formula & symmetry & case & theory & remark & result & experimental value \\
\hline
SrMgSb & I4/mmm & - & MACE-MPA-0 (machine-learned potential) & - & elastic stiffness c44 19.03 GPa; ν (Hill average) 0.262; longitudinal wave speed c$_{L}$ in a polycrystal 4.025 km s⁻¹; S-wave velocity of the polycrystalline material 2.287 km s⁻¹; θ$_{D}$ from elastic constants 242.5 K & - \\
CrS$_{2}$ & P$\bar{3}$m1 & - & LDA & - & computed energy band gap 0.00 eV & - \\
MnNi$_{7}$ & R$\bar{3}$m & - & PBEsol & - & enthalpy of formation -0.01 eV/atom & - \\
SnPtS4 & P-4m2 & +3% uniaxial strain along [001] & HSE06 & - & computed energy band gap 2.29 eV & - \\
NiRu$_{6}$Al & P4/mmm & - & HSE06 & - & computed energy band gap 0.00 eV & - \\
BaAg$_{2}$SiO$_{3}$Se & Cmm2 & - & revPBE0 & - & computed energy band gap 2.12 eV & - \\
Fe2Ru9Cu & P4/mmm & -0.75% biaxial strain in the (001) plane & MACE-MPA-0 (machine-learned potential) & - & volume 13.3 A^3/atom & - \\
TiNbN2 & P4/mmm & +1.6% biaxial strain in the (001) plane & HSE06 & - & volume 10.2 A^3/atom & - \\
MoBr3 & Pm-3m & - & r2SCAN & not the ground state; doubtful: the run may have ended in a false, metastable or unconverged electronic or spin state & mass per unit volume 4.237 g/cm³; average nearest-neighbor distance 2.543 Å; cell length a 5.086 Å; mean Br-site bond distance (CN = 2) 2.543 Å & MoBr3 (hexagonal, P63/mcm): density 4.89 g/cm³ (298 K) \\
TiReSe$_{4}$ & - & 2D sheet & r2SCAN & - & electronic density of states near the Fermi level (within about 0.2 eV) 0.318 states/eV per atom & - \\
C$_{8}$H$_{22}$N$_{2}$O$_{20}$ & P$\bar{1}$ & at 1.5 gigapascals & rVV10 & doubtful: the cell's symmetry or starting geometry may have kept it from a lower structure & conduction-band effective mass 8.44 m0 & - \\
Li$_{7}$Mn$_{5}$O$_{12}$ & P2/m & (100) biaxial strain, ε = -3% & optB86b-vdW & - & electronic density of states near the Fermi level (within about 0.4 eV) 0.272 states/eV per atom; spin polarisation near the Fermi level -99.59 %; maximum atom-resolved spin moment 2.308 Bohr magnetons & - \\
C$_{6}$H$_{16}$I$_{2}$N$_{2}$Pd & C2/c & at 3 gigapascals & rVV10 & - & volume 9.4 A^3/atom & C6H16I2N2Pd (C2/c) at ambient pressure: volume 10.84 Å³/atom (100 K, diffraction) \\
GaBiO & R-3m & - & r²SCAN+rVV10 & - & enthalpy of formation -0.85 eV/atom & - \\
InGaN$_{2}$ & R$\bar{3}$m & - & r2SCAN & - & computed energy band gap 1.05 eV & In0.5Ga0.5N (alloy, wurtzite, P63mc): band gap 1.75 eV (film, 295 K, optical absorption) \\
Cr$_{2}$FePt$_{9}$ & P4/mmm & - & r²SCAN+rVV10 & - & electronic density of states near the Fermi level (within about 0.4 eV) 0.907 states/eV per atom; spin polarisation near the Fermi level 37.62 %; maximum atom-resolved spin moment 3.615 Bohr magnetons & - \\
InAl2 & P-3m1 & -2% biaxial strain in the (0001) plane & r2SCAN & - & cell length a 2.949 Å; lattice parameter c 7.587 Å; mass per unit volume 4.904 g/cm³; average nearest-neighbor distance 2.868 Å; shortest bond length from In to its first coordination sphere 2.949 Å; distance from In to its farthest first-shell neighbor 3.162 Å & - \\
SnMgSe$_{2}$ & Pmc2$_{1}$ & - & r2SCAN & - & enthalpy of formation -0.86 eV/atom & - \\
BaAgNiAl$_{5}$ & Imm2 & - & PET-OMat-S (machine-learned potential) & - & softest optical mode frequency at q = 0 (negative if unstable) 75.33 cm-1 & - \\
CaLaPd$_{2}$As$_{2}$ & P$\bar{3}$m1 & - & optB88-vdW & - & electronic density of states near the Fermi level (within about 0.2 eV) 0.399 states/eV per atom & - \\
MoIr$_{3}$Mn$_{2}$ & C2/m & - & PBEsol & not the ground state & mean Mn-site bond distance (CN = 12) 2.659 Å & - \\
PdSiSe$_{3}$ & C2/m & uniaxial strain ε = +2% along [100] & rev-vdW-DF2 & - & volume 24.1 A^3/atom & - \\
ScMnGe & Pnma & - & PBEsol & not the ground state & bulk modulus B$_{0}$ 103 GPa & - \\
Tl2TaSCl5 & I4mm & - & rMS-RPBEl & - & enthalpy of formation -1.05 eV/atom & - \\
Ga$_{3}$B$_{2}$As$_{4}$Sb & Cm & - & PET-MAD-S 1.6 (machine-learned potential) & - & volume 19.7 A^3/atom & - \\
TiSi$_{2}$ & P6$_{4}$22 & - & HSE06 & - & electronic density of states near the Fermi level (within about 0.2 eV) 0.297 states/eV per atom & - \\
C$_{2}$Cl$_{4}$N$_{3}$As & Cmcm & in the unit cell of C$_{2}$Cl$_{4}$N$_{3}$P & HSE06+D3(BJ) & - & computed E$_{g}$^dir 4.197 eV & - \\
Mo$_{4}$CrMn$_{3}$ & P4/mmm & (001) biaxial strain, ε = +2% & MACE-MPA-0 (machine-learned potential) & - & volume 13.7 A^3/atom & - \\
Hf$_{4}$CuNi$_{3}$Ge$_{8}$ & I$\bar{4}$2m & - & PET-OMat-S (machine-learned potential) & - & enthalpy of formation -0.49 eV/atom & - \\
Zr$_{4}$GeC$_{2}$Se & P$\bar{6}$m2 & - & vdW-DF3-opt2 & - & enthalpy of formation -1.11 eV/atom & - \\
TaNb$_{5}$C$_{3}$Se$_{6}$ & Cm & - & BEEF-vdW & - & volume 18.6 A^3/atom & - \\
HfWO$_{5}$ & Pm & (001) biaxial strain, ε = +1% & PBEsol & - & reciprocal of the direction-averaged inverse hole effective mass 2.350 m0; energy relative to the unstrained structure 3.031 meV/atom; direction-averaged in-plane stress σ$_{ip}$ (positive for tension) 4.099 GPa & - \\